{"formula": "Au₅Ga intermetallic", "sg": "R32", "xc": "PBEsol", "DOS near E_F (about ±0.2 eV) [states/eV per atom]": 0.329}
{"formula": "hP12-tungsten diboride", "sg": "P6₃/mmc", "case": "+1% equibiaxial strain in (101̄0)", "experiment": "unstrained WB2 (P63/mmc): a = 2.986, c = 13.887 Å (polycrystal, Guinier X-ray powder diffraction); unstrained WB2 (hexagonal): density 12.75 g/cm³", "xc": "PBE", "c [Å]": 14.21, "theoretical density [g/cm^3]": 12.12, "average nearest-neighbor distance [Å]": 1.942, "minimum first-shell coordination distance d_min of B [Å]": 1.736, "maximum first-shell bond length around boron [Å]": 1.864, "ε_zz (z normal to the (101̄0) plane) [%]": -0.542}
{"formula": "B2 titanium aluminide", "sg": "Pm3̄m", "xc": "PET-OMAD-S (machine-learned potential)", "volume [A^3/atom]": 16}
{"formula": "SiGe", "sg": "Cm", "case": "+3% biaxial strain in (001), no Poisson relaxation", "xc": "r2SCAN+rVV10", "hole effective mass (harmonic mean over directions) [m_e]": 0.138, "strain energy per atom [meV/atom]": 24.71, "direction-averaged in-plane stress σ_ip (positive for tension) [GPa]": 5.805}
{"formula": "lanthanum cobalt titanium oxide La₂CoTiO₆", "sg": "Fm3̄m", "xc": "PBEsol", "E_f [eV per atom]": -2.9}
{"formula": "yttrium indium nitride YInN₂", "sg": "I4/mmm", "xc": "PBE", "E_f [eV per atom]": -0.7}
{"formula": "lithium indium telluride", "sg": "P3m1", "xc": "LAK", "hole effective mass (harmonic mean over directions) [m_e]": 0.525}
{"formula": "lead copper zinc oxide Pb₂CuZnO₄", "sg": "P4/mmm", "xc": "LDA+U", "DOS near E_F (about ±0.2 eV) [states/eV per atom]": 0.103}